compound	symmetry	system	theory	average volume per atom [Å^3/atom]	lab value
Ag3Cs2NaRb2S4	No. 42	-	AM05	27.1	-
Nb2PtCu	C2/m	-	HISS	15.4	-
ordered Mg0.5Hg0.5Se	No. 122	-	PBEsol	27.4	-
AuLa2Rh3	No. 166	-	MACE-MPA-0 (machine-learned potential)	19.8	-
CsTlIn2Cl4	P2/m	-	r2SCAN	35.3	-
PtTe5	No. 10	-	LDA	27.6	-
NbNi4	No. 87	-	MACE-MPA-0 (machine-learned potential)	12.2	-
CaNi3Si6Sr2	No. 12	-	r2SCAN+rVV10	18.3	-
Al4Cu2Pt	No. 65	-	PET-OMat-S (machine-learned potential)	14.9	-
F6O2Rh	No. 2	at p = 2 GPa	r2SCAN+D3(BJ)	12.4	F6O2Rh (P-1) at ambient pressure: volume 12.90 Å³/atom (diffraction)
CuGaSeTe	No. 24	under biaxial strain of +0.8% in the (100) plane	PBEsol	24.2	-
AuNi2Sn2	No. 156	at p = 12 GPa	BLYP	17.1	-
Rb2PoI6	I4/m	-	vdW-DF	49.9	-
alpha-BaHfO8P2	-	-	SevenNet-0+D3(BJ) (machine-learned potential)	14.9	-
Ca2Os2SiGeC	Cm	-	PBEsol	17.4	-
AtFr	No. 221	-	r2SCAN	55.1	-